Calculated properties

Experimentally, Ca2Ge (P63mc) has a volume of 31.39 Å³/atom (diffraction). Calculations on Ca2Ge (Pnma) with r2SCAN0 yield a volume of 27.9 Å³/atom.

With MS2, we obtain for ThBa3Se7 (Imm2) a volume of 31.6 Å³/atom.

With revPBE, we obtain for K2AgIn3Se6 (C2/c) a lattice constant a of 12.116 Å, a lattice constant b of 12.072 Å, a lattice constant c of 22.172 Å and a cell angle β of 98.18 degrees.

Experimentally, NiWO4 (P2/c) has a band gap of 2.97 eV (wolframite). With r2SCAN+U, we obtain for wolframite nickel tungsten oxide a calculated band gap of 3.14 eV.

With HSE06+D3, we obtain for Ba5Ta4O15 (P-3m1) an electronic permittivity of 4.23.

Experimentally, Zr (P63/mmc) has a bulk modulus of 89.24 GPa (298 K). Calculations on hcp zirconium with r2SCANh yield a bulk modulus of 98 GPa.

When Zn3As2 (I41/acd) is measured, the band gap is 1.0 eV. Calculations on Zn3As2 (P42/nmc) with B3LYP yield a calculated least direct gap of 0.92 eV.

As measured, SnSe (Pnma) has a shear modulus of 16 GPa (α), a Young's modulus of 39 GPa (α) and a Poisson's ratio of 0.22 (α). Calculations on alpha-stannous selenide (Pnma) with vdW-DF-cx yield an isotropic shear modulus of 22.4 GPa, an isotropic Young's modulus of 55.9 GPa, an isotropic Poisson's ratio of 0.247, an elastic constant C11 of 74.9 GPa, an elastic constant C12 of 14.6 GPa and an elastic constant C13 of 18.1 GPa.

Experiment gives ZrCoSb (F-43m) a Young's modulus of 207 GPa (half-Heusler, polycrystal, spark plasma sintered, PEM). Calculations on half-Heusler ZrCoSb (F-43m) with r2SCAN0 yield an isotropic shear modulus of 96.3 GPa, an isotropic Young's modulus of 241 GPa, an isotropic Poisson's ratio of 0.250, an elastic constant C11 of 326 GPa, an elastic constant C12 of 77.4 GPa and an elastic constant C13 of 77.4 GPa.

With r2SCANh, we obtain for ZrGeO4 (I41/a) a calculated least direct gap of 5.74 eV.

As measured, SmFeO3 (Pnma) has a formation enthalpy of -1355 kJ/mol, or -2.809 eV/atom (298.15 K, solid-state electrochemical cells and DSC). Calculations on orthoferrite samarium ferrite with DFT-LDA yield an energy of formation of -2.68 eV/atom.

Calculations on yttrium hexaboride (YB6) (Pm-3m) with vdW-DF-cx yield an energy of formation of -0.41 eV/atom.

As measured, Ga2O3 (C2/m) has a smallest direct gap of 4.9 eV (β, ARPES). Calculations on beta-gallium sesquioxide (C2/m) (structure relaxed at the r²SCAN level) with G₀W₀@HSE06 yield a calculated least direct gap of 5.43 eV.

With BEEF-vdW, we obtain for Nb5Ge3 (I4/mcm) an energy of formation of -0.46 eV/atom.

Measurements on KF (Fm-3m) find a = 5.34 Å (rock-salt, powder X-ray diffraction). With rev-vdW-DF2, we obtain for KF (Fm-3m) a lattice constant a of 5.335 Å.

Measurements on MgAl2O4 (Fd-3m) find a bulk modulus of 197.9 GPa (spinel, 298 K, adiabatic, from single-crystal constants). Calculations on magnesium aluminium oxide spinel with RPBE yield a bulk modulus of 172 GPa.

Experimentally, CsPbI3 (Pnma) has a formation enthalpy of -538.9 kJ/mol (solution calorimetry in DMSO). Calculations on γ-caesium lead triiodide (Pnma) with GGA-PBEsol yield an energy of formation of -1.00 eV/atom.

Experimentally, Hg3Se2Br2 (C2/m) has a band gap of 2.22 eV (direct). Calculations on Hg3Se2Br2 (C2/m) with r2SCAN+rVV10, corrected for spin-orbit coupling yield a calculated band gap of 1.70 eV.

In the lab, TlGaSe2 (C2/c) shows a band gap of 1.93 eV. With G₀W₀@r2SCAN, we obtain for monoclinic thallium gallium selenide (using the r2SCAN-rVV10 relaxed structure) a calculated band gap of 2.29 eV.

As measured, PbS (Fm-3m) has a = 5.92 Å (NaCl type, 298 K). With LAK, we obtain for galena (PbS) (Fm-3m) a lattice constant a of 6.105 Å.

With r2SCANh, we obtain for V2Ba2Te2O11 (P2_1/m) an energy of formation of -2.34 eV/atom.

Measurements on Mg2Ge (Fm-3m) find a = 6.389 Å (anti-fluorite, 298 K). With AM05, we obtain for antifluorite Mg2Ge (Fm-3m) a lattice constant a of 6.370 Å.

With HSE06+D3, we obtain for ordered In0.5Al0.5P (I-42d) a volume of 22.1 Å³/atom.

Calculations on caesium dihydrogen phosphate (CsH2PO4) (P2_1/m) with PBEsol, Reuss's bound, as under hydrostatic pressure yield a bulk modulus of 22 GPa.

Calculations on natalyite (VNaSi2O6) with r2SCAN+rVV10 yield an energy of formation of -2.88 eV/atom.

Calculations on V2AlC MAX phase (P63/mmc) with r²SCAN yield an elastic constant C33 of 347 GPa, an elastic constant C44 of 158 GPa and an elastic constant C66 of 133 GPa.

As measured, Ta5Si3 (I4/mcm) has a formation enthalpy of -334.9 kJ/mol. Calculations on alpha-pentatantalum trisilicide (I4/mcm) with r2SCAN+D4 yield an energy of formation of -0.69 eV/atom.

Experiment gives Gd2Ba3P4S16 (Pbcn) a = 19.127, b = 10.28, c = 12.648 Å (293 K, diffraction, on the paper's own axes). Calculations on Gd2Ba3P4S16 (Pbcn) with RPBE yield a lattice constant a of 19.968 Å, a lattice constant b of 10.686 Å and a lattice constant c of 13.140 Å.

Experimentally, Cs3Sb2I9 (P-3m1) has a volume of 45.73 Å³/atom (diffraction). With SCAN, we obtain for Cs3Sb2I9 (P-3m1) a volume of 46.6 Å³/atom.

With r2SCAN0, we obtain for Ca2Ta2O7 (C2) an energy of formation of -3.35 eV/atom.

As measured, PbF2 (Fm-3m) has a static permittivity of 29 (fluorite, single crystal, 298 K). With PBE+D3, we obtain for plumbous fluoride (PbF2) (Fm-3m) a static permittivity of 29.6.

In the lab, In4Se3 (Pnnm) shows a band gap of 0.65 eV. With HSE, we obtain for tetraindium triselenide (In4Se3) (Pnnm) a calculated least direct gap of 0.82 eV.